First-principles data

* SnPSe3 in C2/m: HSE06@PBE calculated electronic band gap 0.78 eV [experiment: SnPSe3 (Pc): band gap = 2.0 eV (77 K)]
* Ga5N2P2As in R3m: r2SCAN DOS near EF (about ±0.2 eV) 0.062 states/eV per atom
* PtBi in P63/mmc, on the lattice of PtSn: PBE (remark: without LO-TO splitting) highest-frequency Γ mode without LO–TO splitting 186 cm-1
* alpha-manganese telluride in P6_3/mmc, -4.5% axial strain in the [0001] direction: PBE volume per atom 23.0 Å³ per atom [experiment: unstrained MnTe (P63/mmc): volume = 24.89 Å³/atom (diffraction)]
* Sn4AsF4Cl in Cm: rev-vdW-DF2 formation enthalpy -1.47 eV per atom
* Bi2Te3 in R-3m, -1.5% biaxial strain in the (0001) plane: LDA (remark: doubtful: the gap is so narrow that the bands may be inverted) hole effective mass mh* harmonically averaged over directions 0.057 m₀ [experiment: unstrained Bi2Te3 (R-3m): hole mass = 0.21 m_e (300 K)]
* CdTi2SiO6 in P-3m1: PBE DOS near EF (about ±0.2 eV) 0.358 states/eV per atom
* Pd2Na in P63/mmc, -1.2% biaxial strain in the (0001) plane: PBE calculated electronic band gap 0.00 eV
* Au3Ag3Sn2 in Pmm2, -0.8% axial strain in the [010] direction: PET-OMAD-S (machine-learned potential) E_strained − E_unstrained 0.237 meV atom⁻¹, axial stress under uniaxial loading (tensile positive) -0.526 GPa
* BaPSe3 in P2_1/c: PBE calculated electronic band gap 2.08 eV
* titanium monosilicide in Cmmm: PBE largest Ti–ligand distance in the first coordination shell 2.829 Å
* ZrSnTe in P4/nmm: PBE volume per atom 24.7 Å³ per atom
* Hf3Al3C5 in P6_3/mmc, biaxially strained by +0.5% in the (0001) plane: PBE calculated electronic band gap 0.00 eV
* InB3N2P2 in Cm: rev-vdW-DF2 formation enthalpy -0.13 eV per atom
* BaSrTiRuO6 in P4mm, biaxially strained by -2.25% in the (110) plane: vdW-DF2 (remark: doubtful) net spin moment 0.05 μ_B/atom
* SnSb2Te4, two-dimensional structure, isotropic in-plane strain of +3%: HSE06@PBE CBM depth below vacuum 4.51 eV
* SnGeRhVTe6, two-dimensional structure, isotropic in-plane strain of +4.8%: PW91 net spin moment 0.20 μ_B/atom
* AlGa2BN4 in Pm: PBE (remark: without LO-TO splitting) highest-frequency Γ mode without LO–TO splitting 903 cm-1
* ZrMoO5 in Pm, biaxially strained by +0.5% in the (010) plane: PBE calculated direct band gap 1.383 eV
* SiCO4 in Cmmm, under 15 GPa: LDA volume per atom 6.5 Å³ per atom
* rutile tantalum dioxide in P4_2/mnm, under 6 GPa: LDA (VWN) calculated electronic band gap 0.00 eV [experiment: TaO2 (P42/mnm): band gap = 0.3 eV (film, spectroscopic ellipsometry)]
* RuCoNi2Si8 in P2/m, biaxially strained by -1% in the (001) plane: LDA volume per atom 12.9 Å³ per atom
* PbCdPF in P4/nmm: optB88-vdW B0 57 GPa
* CuAlSiSe4 in I-4, biaxially strained by +3% in the (001) plane: PBE E_strained − E_unstrained 7.481 meV atom⁻¹, average in-plane stress (tensile positive) 1.600 GPa
* SnGeS2 in R-3m: MACE-MPA-0 (machine-learned potential) minimum optical phonon frequency ω_min at the Γ point (imaginary modes negative) -55.97 cm-1
* Pb2SSe, two-dimensional structure: PBE (remark: doubtful) IP 4.23 eV
* tungsten ditelluride, two-dimensional structure, +4% in-plane uniaxial strain perpendicular to the shortest lattice vector, other dimensions fixed: WC calculated electronic band gap 0.00 eV
* NbAl in Cmme, on the lattice of WAl: r2SCAN average nearest-neighbor distance ⟨dNN⟩ 2.671 Å, average Nb-site bond length (14 nearest neighbors) 2.941 Å
* TaWCo4 in F-43m: MACE-MPA-0 (machine-learned potential) formation enthalpy -0.09 eV per atom
* tungsten trisulfide in Pm-3m: PBE+D3(BJ) DOS near EF (about ±0.2 eV) 0.631 states/eV per atom, average band velocity magnitude at EF 5.262 10⁵ m/s
* MgSnS2 in P4/nmm, under 4 GPa: optB88-vdW conduction-band effective mass 0.46 m₀
* AuCu5I6 in P3m1, +2% biaxial strain in the (11-20) plane: PBE calculated direct band gap 1.138 eV